Simulation summary

LDA run on Au3Cu3Sn2 (space group Amm2), +3.38% shear strain between [001] and [100] finished: average DOS within approximately ±0.2 eV of the Fermi level = 0.262 states/eV per atom, energy relative to the unstrained structure = 2.575 meV per atom, shear stress component = 1.557 GPa
PBE run on C5Si3Ta2 (space group P3m1, #156), +1.5% uniaxial strain along [0001], other dimensions held finished: avg. NN distance rNN = 1.972 Å, minimum distance from Ta to its nearest neighbors = 2.046 Å, longest Ta bond length in the first coordination shell = 2.193 Å
GFN1-xTB (tight binding) run on nickel disilicide (space group Fm-3m, #225), +2.4% biaxial strain in the (001) plane finished: lowest zone-center optical phonon frequency (negative if imaginary) = 143.5 1/cm
MACE-MPA-0 (machine-learned potential) run on hafnium silicate (space group Fmmm, #69), -1.2% biaxial strain in the (100) plane finished: energy relative to the unstrained structure = 2.509 meV per atom, average in-plane stress (tensile positive) = -1.386 GPa
PBE run on CCr2HfN2 (space group I4/mmm, #139), +2.25% shear strain between [110] and [001] (remark: not the ground state) finished: average DOS within approximately ±0.2 eV of the Fermi level = 0.578 states/eV per atom, degree of spin polarisation around EF = 63.29 %, largest single-site spin moment (m_max) = 2.547 Bohr magnetons, energy relative to the unstrained structure = 2.126 meV per atom, shear stress component = 2.954 GPa
optB88-vdW run on CoF4Ni (space group Cmmm, #65), +3.6% shear strain between [001] and [010] finished: net magnetization = 0.17 Bohr magnetons per atom
SevenNet-0 (machine-learned potential) run on Ba2TiNbO6 (space group P4/mmm), +2% uniaxial strain along [100], other dimensions held finished: energy relative to the unstrained structure = 4.360 meV per atom, uniaxial tensile stress (negative in compression) = 4.891 GPa
r2SCAN+D3(BJ) run on MoS2Te6W3 (space group Pm, #6) finished: atomic volume = 24.3 A^3/atom
PBEsol run on cubic perovskite barium titanate finished: bulk modulus K = 179 GPa [observed: bulk modulus 200 GPa (cubic perovskite)]
PBEsol run on sederholmite (nickel selenide) finished: atomic volume = 14.7 A^3/atom [observed: volume 15.51 Å³/atom (diffraction)]
PBEsol run on InAl7N8 (space group P4/mmm), +1% biaxial strain in the (001) plane finished: conduction-band effective mass = 0.47 m0
r2SCAN run on As3Ga2MnO12 (space group C2, #5) finished: largest single-site spin moment (m_max) = 3.700 Bohr magnetons